DFT results

With PBE+D3(BJ), we obtain for InGaSeTe (space group No. 160) (-2.4% biaxial strain in the (0001) plane) a strain normal to the (0001) plane of 1.649 %. With PBE, we obtain for BaAl2NbO6 (space group No. 155) a density of states within about 0.2 eV of the Fermi level of 0.523 states/eV per atom. With MACE-MPA-0 (machine-learned potential), we obtain for B3PAsSb (space group No. 156) (remark: without LO-TO splitting) a highest zone-center phonon frequency of 585 cm⁻¹. Calculations on BaSrZr2O6 (space group No. 123) with PBEsol yield a calculated band gap of 3.19 eV. Calculations on CdTe5 (space group No. 53) (+1% uniaxial strain along [010], other dimensions held) with r2SCAN+D3(BJ)-ATM yield a density of states within about 0.4 eV of the Fermi level of 0.482 states/eV per atom. Calculations on Se (space group No. 12) with LDA (remark: doubtful) yield a density of states within about 0.2 eV of the Fermi level of 0.180 states/eV per atom. With HSEsol, we obtain for Cd2Sc2InGaO8 (space group No. 12) (-3% biaxial strain in the (010) plane) a calculated band gap of 3.16 eV. Calculations on LiRuN (space group No. 186) (+2.4% biaxial strain in the (0001) plane) with PBE0 yield a calculated band gap of 1.32 eV. Calculations on HT-clinoenstatite MgSiO3 (-0.5% biaxial strain in the (010) plane) with rigid-ion Morse (force field) yield an energy relative to the unstrained cell of 0.389 meV/atom and a mean in-plane stress, positive in tension of -1.113 GPa. Calculations on 4H-SiC (space group P63mc) (-0.8% biaxial strain in the (0001) plane) with GLLB-SC yield a hole mass (harmonic mean over directions) of 0.829 m_e. Experiment gives unstrained SiC (4H, P63mc) a hole mass of 1 m_e (density-of-states). With HSE06@PBE, we obtain for Ga5As4Sb (space group Cm) a calculated band gap of 0.91 eV. With PBE, we obtain for YScMn2O6 (space group P-3m1) (remark: doubtful: it includes the strain energy of another functional's geometry) a formation energy of -2.56 eV per atom. Calculations on ZrSe2 (space group P-3m1) with optB88-vdW (remark: without LO-TO splitting) yield a highest zone-center phonon frequency of 240 cm⁻¹. Calculations on TiVC2 (space group No. 166) with PBE yield a density of states within about 0.2 eV of the Fermi level of 0.412 states/eV per atom and a mean Fermi velocity of 4.153 10⁵ m/s. Calculations on 2H-MoTe2 (space group No. 194) (at 1.5 GPa) with rev-vdW-DF2 yield a volume of 24.5 Å³ per atom. When MoTe2 (P63/mmc) at ambient pressure is measured, the volume is 24.96 Å³/atom (diffraction). Calculations on Mg2SbBr (space group No. 160) with PBE+D3(BJ) yield a bulk modulus of 24 GPa.